MnZnO₂ in P3m1, +1.5% biaxial strain parallel to (0001) | PBEsol | total magnetic moment per atom: 1.24 μB/atom
Ba₄Co₃F₁₄ in P6̄2m | PBE+U | total magnetic moment per atom: 0.14 μB/atom
Na₂MnCl₄ in Pbam, spins antiparallel between neighbouring (010) planes | RPBE | total magnetic moment per atom: 0.00 μB/atom
cubic SrRuO3 in Pm-3m, at 10 GPa | PBEsol | total magnetic moment per atom: 0.26 μB/atom [experiment: SrRuO3 (orthorhombic distorted perovskite (GdFeO3 type), Pnma) at ambient pressure: saturation moment per atom 0.28 μB (high-field magnetization)]
high-temperature hexagonal CsCuCl₃ in P6₃/mmc | LDA | total magnetic moment per atom: 0.20 μB/atom
Ti4CrC5 in R-3m, -1.5% biaxial strain in the (0001) plane, other dimensions held | PBE | total magnetic moment per atom: 0.02 μB/atom
ScMn6Sn6 in P6/mmm | LDA | total magnetic moment per atom: 0.96 μB/atom
Ag₂CoSnS₄ in I4̄2m | PBEsol | total magnetic moment per atom: 0.36 μB/atom